zirconium sulfide ZrS3 [No. 11], 2D sheet, 1 ML by HSE06@PBE → theoretical smallest direct gap 2.185 eV; vs experiment: bulk ZrS3 (ZrSe3 type, P21/m): smallest direct gap = 2.57 eV (single crystal, E perpendicular to b, optical absorption)
AuCuGa2O4 [P-6m2], (11-20) surface, 4.5 Å film by HISS+SOC → theoretical smallest direct gap 1.954 eV
barium silver telluride BaAg2Te2 [No. 62] by DFT (PBEsol) → theoretical smallest direct gap 0.673 eV
Cs2BaI4 [C2/m], (010) surface, 10.2 Å film by r2SCAN+D4 → theoretical smallest direct gap 4.096 eV
francium rubidium copper telluride FrRbCu2Te2 [No. 8] by HSE06 hybrid DFT → theoretical smallest direct gap 1.262 eV
NiRb2Br4Cl2 [No. 139], (101) face, t_film = 17.3 Å by DFT (PBEsol) (remark: doubtful: the gap is so narrow that the bands may be crossed or inverted) → theoretical smallest direct gap 0.118 eV
magnesium cadmium oxide MgCd4O5 [No. 139] by HISS → theoretical smallest direct gap 3.273 eV
SrGeTeO6 [No. 149], (11-20) face, t_film = 10.2 Å by r2SCAN meta-GGA → theoretical smallest direct gap 2.323 eV
Pb4GeTe5 [I4], (100) surface, 15.0 Å film by HISS → theoretical smallest direct gap 1.551 eV
Cd3MgSeTe3 [No. 156], (11-20) face, t_film = 6.8 Å by HSE06 hybrid DFT → theoretical smallest direct gap 2.665 eV
NaAcTe2 [R-3m], (11-20) surface, 9.4 Å film by N12-SX → theoretical smallest direct gap 2.540 eV
BeGeN2 [I-42d], (110) surface, 5.9 Å film by HSE06 hybrid DFT → theoretical smallest direct gap 3.438 eV; vs experiment: bulk BeGeN2 (Pmc21): band gap = 4.9 eV (powder, diffuse reflectance)
BeH2 [I-42d], (110) surface, 13.9 Å film by HSE06 hybrid DFT → theoretical smallest direct gap 5.565 eV
MoNbS3Se [No. 8], 2D sheet, 1 ML by HSE06+D3(BJ) → theoretical smallest direct gap 0.528 eV, largest spin moment on one atom 0.000 μB
scandium telluride Sc2Te3 [No. 70] by HSE06 hybrid DFT → theoretical smallest direct gap 0.681 eV
strontium oxide Sr5O4 [No. 87] by r2SCAN meta-GGA (remark: doubtful: the gap is so narrow that the bands may be crossed or inverted) → theoretical smallest direct gap 1.024 eV
AlGa2P2Sb [No. 8] by r2SCAN meta-GGA → theoretical smallest direct gap 1.163 eV
Al2In3P4As [No. 5], (100) face, t_film = 13.6 Å by HSE06 hybrid DFT → theoretical smallest direct gap 1.260 eV
K2RbH2F [No. 139], (100) face, t_film = 7.9 Å by HLE17 → theoretical smallest direct gap 3.600 eV
indium gallium aluminum oxide InGa2AlO6 [No. 15] by sX-LDA → theoretical smallest direct gap 3.738 eV
HgRb2GeSe4 [No. 82], (100) face, t_film = 3.9 Å by N12-SX → theoretical smallest direct gap 2.384 eV
HgAg2GeS3Se [No. 8], (010) face, t_film = 4.0 Å by HSE06 hybrid DFT → theoretical smallest direct gap 2.893 eV
CsRbTlBi intermetallic [No. 44], (010) face, t_film = 15.7 Å by HSE06 hybrid DFT → theoretical smallest direct gap 0.541 eV
HfSeHBr [R3m], sheet, 3 layers by rev-vdW-DF2 (remark: doubtful: the gap is so narrow that the bands may be crossed or inverted) → theoretical smallest direct gap 0.155 eV